DFT results

| formula | space group | case | functional | remark | result | measured |
|---|---|---|---|---|---|---|
| Co₂Ni₃Cu₂ | R3m, no. 160 | (11-20) surface plane, 3.7 Å thick | PET-OMat-S (machine-learned potential) | - | surface energy 2.23 J/m2 | - |
| Cd₂Zn₃S₃Se₂ | R3m, no. 160 | (11-20) surface plane, 5.9 Å thick | LDA | - | electron affinity 4.10 eV | - |
| TiTaNbC₃ | Imm2, no. 44 | (010) surface plane, 4.4 Å thick | rev-vdW-DF2 | doubtful: it includes the strain energy of another functional's geometry | surface energy 2.11 J/m2 | - |
| MoFePt2 | P4/mmm | - | MACE-MPA-0 (machine-learned potential) | - | shear modulus (Hill average) 121.5 GPa; Young's modulus (Hill average) 314.1 GPa; elastic constant C11 444.7 GPa; elastic constant C12 136.2 GPa; elastic constant C13 173.3 GPa; elastic constant C33 411.7 GPa | - |
| Mg₂GeSiN₄ | Pc, no. 7 | - | RPBE+D3 | - | electron effective mass 0.31 m_e | - |
| Si₅P₆O₂₅ | R-3, no. 148 | neutral O monovacancy (site 3 of 5), supercell size: 36 atoms | HSE06@PBE | - | calculated widest gap near the Fermi level 7.514 eV; calculated gap between filled and empty levels 7.514 eV | - |
| orthorhombic W₂C | - | neutral W monovacancy, tungsten-rich, 24 atoms/cell | r2SCAN | doubtful: it includes the strain energy of another functional's geometry | formation energy 1.48 eV | - |
| argutite (GeO₂) | - | - | HSE06 | - | calculated widest gap near the Fermi level 3.699 eV; calculated gap between filled and empty levels 3.699 eV | band gap = 4.68 eV (rutile, 10 K, optical absorption) |
| alpha-RbAlF₄ | P4/mbm, no. 127 | (100) surface plane, 5.2 Å thick | r2SCAN | doubtful: it includes the strain energy of another functional's geometry | surface energy 0.52 J/m2 | - |
| ordered AlSe₀.₇₅S₀.₂₅ | P3m1, no. 156 | Ge incorporated on the Al sublattice (site 4 of 4), site fraction 1/16 | PBE+D3(BJ) | doubtful | net spin moment of the cell 0.107 μB; largest spin moment on one atom 0.004 μB | - |
| AcH2 | Fm-3m | F substituting for H, 1 in 32 | PET-MAD-S 1.6 (machine-learned potential) | - | substitution energy -5.00 eV | - |
| 4H-SiC | - | Al incorporated on the Si sublattice (site 2 of 2), site fraction 1/16 | PBE | - | lattice constant a 3.107 Å; lattice constant c 10.21 Å; mean distance from the doped site to its 4 nearest neighbours 1.988 Å; change in volume per atom 1.024 % | - |
| Sn₂Ge₃Si₇ | P3m1, no. 156 | Sb incorporated on the Sn sublattice (next to 4 Si), site fraction 1/6 | PBEsol | - | substitution energy 0.47 eV | - |
| Pd₃Ni₄Ge₄Si | Fmm2, no. 42 | In incorporated on the Pd sublattice (site 1 of 2), site fraction 1/6 | SCAN | doubtful: it includes the strain energy of another functional's geometry | substitution energy 1.36 eV | - |
| NbWMo₂ | Cmmm, no. 65 | (010) surface plane, 9.0 Å thick | PET-OMat-S (machine-learned potential) | - | surface energy 2.75 J/m2 | - |
| Cd4ZnTe5 | Imm2 | - | PET-OMat-S (machine-learned potential) | - | volume 34.9 Å³/atom | - |
| rock-salt BaSe | Fm-3m, no. 225 | (001) surface plane, 16.7 Å thick | PBE+D3 | doubtful: it includes the strain energy of another functional's geometry | surface energy 0.40 J/m2 | - |
| NiCo2Ge2 | P3m1 | (11-20) surface, 7.7 Å film | LDA | - | mean distance to the nearest neighbour 2.314 Å; distance between the film's outermost nuclei 5.991 Å; shortest distance between two atoms 2.208 Å | - |
| Ir2Al9 | P21/c | (001) surface, 4.4 Å film | r2SCAN | - | work function 4.50 eV | - |
| VFeCoAl | F-43m, no. 216 | (110) surface plane, 7.9 Å thick | PBE+rVV10L | doubtful: it includes the strain energy of another functional's geometry | surface energy 2.60 J/m2 | - |
| NiZnAs₂Te₂ | Pmn2₁, no. 31 | (100) surface plane, 8.7 Å thick | PBE | - | work function 4.47 eV | - |
| ReRu | R-3m | (11-20) surface, 8.1 Å film | PBEsol | - | work function 4.51 eV | - |
| TaMoS4 | - | Sb substituting for Mo in a sheet, 25% Sb | PBEsol | - | density of states within about 0.4 eV of the Fermi level 0.320 states/eV per atom | - |
| B2 CoFe | Pm-3m | Cr substituting for Fe, 1 in 16 | PBEsol | - | lattice constant a 2.804 Å; mean distance from the doped site to its 8 nearest neighbours 2.439 Å; change in volume per atom 0.263 % | - |